Within SevenNet-0 (machine-learned potential), Co3Ir in Pmm2, No. 25 is found to have a cell volume per atom of 11.7 Å³/atom. fergusonite lanthanum niobate ((010)-plane biaxial strain: -0.5%) was studied in PBEsol, where its longest Nb bond length in the first coordination shell equals 1.925 Å and its strain along the (010) plane normal equals 0.467 %. GeS in F-43m was studied in SCAN (remark: doubtful: it includes the strain energy of another functional's geometry), where its ΔHf equals 0.08 eV per atom. Experiment gives GeS (orthorhombic, Pnma) a formation enthalpy of -69 kJ/mol. Within PBE, Fe4Co3Pt in P4/mmm (-1% biaxial strain in the (100) plane) is found to have a net magnetic moment μ of 2.14 μB/atom. Within SevenNet-l3i5 (machine-learned potential), Sb2SiO5 in Cmc2_1, No. 36 is found to have a cell volume per atom of 14.0 Å³/atom. Cu3PSb in P-6m2, No. 187 (10 GPa) was studied in PBEsol, where its volumetric change equals -8.864 %. Within HSE03, TiVO4 in I-4m2, No. 119 (initialized in the I-4m2 phase) is found to have a calculated electronic band gap of 0.00 eV. ordered TiPtSi0.5Ge0.5 in P-4m2, No. 115 was studied in r2SCAN, where its bulk modulus B equals 173 GPa. ordered Sn0.375Si0.625 in Cm, No. 8 (uniaxially strained by -3.6% along [100]) was studied in PET-OMat-S (machine-learned potential), where its E(ε) − E(0) equals 11.11 meV per atom and its applied uniaxial stress (σ > 0 for tension) equals -3.803 GPa. Within SevenNet-l3i5 (machine-learned potential), Li2NbVO6 in R3, No. 146 is found to have a bulk modulus B of 73 GPa. Within SCAN, Ta3V7Ge6 in P-62m, No. 189 (remark: doubtful: it includes the strain energy of another functional's geometry) is found to have a ΔHf of -0.45 eV per atom. SrRuO3 (SRO) in P4/mmm, No. 123 was studied in r2SCAN, where its DOS near EF (about ±0.4 eV) equals 0.424 states/eV per atom and its largest local spin magnetic moment μ_spin equals 1.387 μB. Experimentally, SrRuO3 (perovskite, Pnma) has an ordered moment of 1.4 μB (for Ru, neutron diffraction). Within PET-OMAD-S (machine-learned potential), PbSi in Fm-3m is found to have a total energy with respect to the I-4m2 structure of -14.48 meV per atom. Within revPBE, an atomically thin sheet of CrOCl (chromium(III) oxychloride) (in-plane strain: +2.4%, biaxial) is found to have an E_vac − E_VBM of 5.82 eV. ordered Mg0.2Zn0.8O in Cm, No. 8 ((100)-plane biaxial strain: -1%) was studied in PBE, where its calculated minimum direct band gap equals 1.059 eV. Experiment gives Mg0.2Zn0.8O (alloy, Fm-3m) a smallest direct gap of 4.73 eV (film, abstract says band gap). β-tin silicon in I4_1/amd, No. 141 (uniaxially strained by +3% along [110]) was studied in PBEsol (remark: without LO-TO splitting), where its highest phonon wavenumber at q = 0 (without LO–TO splitting) equals 321 cm^-1. Experimentally, unstrained Si (Fd-3m) has a highest zone-centre phonon of 520 cm⁻¹ (Raman scattering).